Calculated properties

## Hf2S3Se in Pm, No. 6
optB88-vdW results
hole effective mass (harmonic mean over directions): 0.339 m0

## LaBiO3 in R-3
HSE06 results
theoretical VBM–CBM gap: 4.30 eV

## CePtSi in I41md, (100) surface, 8.1 Å film
r2SCAN results
electronic DOS in a window of about ±0.2 eV centered on the Fermi energy: 2.102 states/eV per atom

## CrFe3Sb4 in P-3m1, No. 164, (10-10) facet, t_film = 3.4 Å
TM results
magnetic moment per atom: 1.40 μB/atom

## Au3Sb2, (0001) slab, ~8 Å thick, outermost Au replaced by Ni
HISS results
theoretical VBM–CBM gap: 0.00 eV

## PSbSc2 in P4/mmm, No. 123
r2SCAN results
electronic DOS in a window of about ±0.4 eV centered on the Fermi energy: 0.130 states/eV per atom

## Co2NiPt in P4/mmm, No. 123, neutral Co_Ni, cell size N_atoms = 32
PBEsol+DMFT results
long-time d-shell moment in the paramagnet (maximum over sites): 1.448 μ_B
instantaneous d-shell moment (maximum over sites): 1.832 μ_B

## L10 RhV, Cd_Rh, 1/16 substitution
r2SCAN+D3(BJ) results
electronic DOS in a window of about ±0.4 eV centered on the Fermi energy: 0.928 states/eV per atom

## InNa2S4Tl in P2/m, No. 10, Hg_Tl, 1/4 substitution
PBEsol results
total spin magnetic moment of the cell: 0.998 μ_B
maximum local spin moment: 0.143 μ_B

## Ga6InP7 in Imm2, No. 44, neutral P_i, relative to the pure elements, supercell of 28 atoms
WC results
remark: doubtful: it includes the strain energy of another functional's geometry
ΔEf: 3.21 eV

## Al3LaSi in I4mm, No. 107
r2SCAN results
unit-cell parameter a: 4.257 Å
unit-cell parameter c: 11.10 Å

## HfTaVSi6 in P2, Sc substituting for Ta, 1 in 4
MS-B86bl results
remark: doubtful: it includes the strain energy of another functional's geometry
substitution energy E_sub: 0.74 eV

## Ta6Nb2CN3 in P2/m, Sb substituting for Nb, 1 in 4
rev-vdW-DF2 results
remark: doubtful: it includes the strain energy of another functional's geometry
substitution energy E_sub: 4.09 eV

## Li4MoO5 in P-1, No. 2, P_O (site 2 of 5), 1/20 substitution
r2SCAN results
remark: doubtful: differences from other cells or methods may come from unequal k-meshes, smearings or other settings
maximum local spin moment: 0.440 μ_B

## AgPdSc2 in Fm-3m, No. 225, (110) facet, t_film = 4.7 Å
AM05 results
vacuum work function: 2.89 eV

## delafossite AgInO2 in R-3m, No. 166
HSE06 results
atomic volume: 14.9 Å3/atom
experimental value: volume 14.63 Å³/atom (diffraction)